DFT results

In the lab, CuInS2 (I-42d) shows a band gap of 1.55 eV (chalcopyrite, single crystal, optical absorption). When roquesite (copper indium sulfide) (on the r2SCAN structure) is calculated with DD-r2SCANH with spin-orbit coupling, the calculated smallest direct gap is 1.05 eV.
In the lab, Na2ZnSn2S6 (Fdd2) shows a band gap of 2.71 eV (orthorhombic). We ran r2SCAN0 on Na$_2$ZnSn$_2$S$_6$ [Fdd2, #43] (on the r2SCAN+rVV10 structure) and found that its calculated smallest direct gap is 3.77 eV.
We ran r2SCAN0 on gaspéite (nickel carbonate) and found that its calculated smallest direct gap is 7.19 eV.
Experiment gives TbMnO3 (Pnma) a smallest direct gap of 1.7 eV (single crystal, 295 K, ellipsometry). We ran HSEsol on orthorhombic terbium manganite (remark: 4f levels left out) and found that its calculated smallest direct gap is 2.98 eV.